DFT-PBEsol run on Co3Zn2Sn [P-3m1] finished: lattice parameter along the a axis = 4.114 Å, cell length c = 5.071 Å, calculated density = 9.525 g/cm³, average distance from each atom to its closest neighbor = 2.464 Å
SevenNet-0 (machine-learned potential) run on LiGaSe2 [P-4m2] finished: E_form = -0.90 eV atom⁻¹
DFT (LDA) run on C5H5N3S [P-1] (remark: doubtful) finished: average electron effective mass = 2.12 mₑ
PET-OMAD-S (machine-learned potential) run on Rb2CdPbTe4 [I-42m] finished: volume per atom = 35.5 Å3/atom
DFT-PBEsol run on Li3AuTe2 [I4132] finished: average electron effective mass = 0.38 mₑ
vdW-DF2 run on Ni2AgCuIn8 [P422] finished: E_form = 0.08 eV atom⁻¹
DD-r²SCANH run on K4Au2PBi [Amm2], [100] axis strained uniaxially by +1% finished: computed lowest direct bandgap = 1.859 eV
hybrid DFT (HSE06) run on Ag2Sb2SeS5 [Cm], pressurized to 3 GPa (remark: doubtful: the average over energy may be far from the value at the Fermi level itself, and can even change the other way) finished: density of states within about 0.2 eV of the Fermi energy = 0.392 states/eV per atom
PET-OMat-S (machine-learned potential) run on Mn2B2Ge [Cmmm] (remark: without LO-TO splitting) finished: ω_max(Γ) = 903 cm^-1
evGW0@r²SCAN run on GaAlPAs [Pmm2], at 3 GPa finished: computed lowest direct bandgap = 2.172 eV
hybrid DFT (HSE06) run on Rb4Ta3NbO12 [Im-3m], at the lattice parameters of K4Ta3NbO12 finished: computed E_g = 3.29 eV
r²SCAN+SOC run on fluorite-type PtSn2, biaxially strained by -0.75% in the (111) plane finished: volume per atom = 22.5 Å3/atom; vs observed: unstrained PtSn2 (Fm-3m): volume 22.25 Å³/atom (diffraction)
PET-OMat-S (machine-learned potential) run on ordered InP0.2As0.8 [Imm2], biaxially strained by +0.75% in the (100) plane finished: E_strain = 1.070 meV/atom, mean in-plane normal stress in the tension-positive convention = 0.769 GPa
hybrid DFT (HSE06) run on Pd2AuCuSn4 [P-3m1], at the lattice parameters of Co2AuCuSn4 finished: density of states within about 0.2 eV of the Fermi energy = 0.261 states/eV per atom
DFT-PBEsol run on CdF2 [Pnma], +3% biaxial strain in the (010) plane, other dimensions held finished: E_strain = 11.92 meV/atom, mean in-plane normal stress in the tension-positive convention = 4.797 GPa
DFT (r2SCAN) run on Pd2Pt13 [P-1] finished: density of states within about 0.4 eV of the Fermi energy = 1.492 states/eV per atom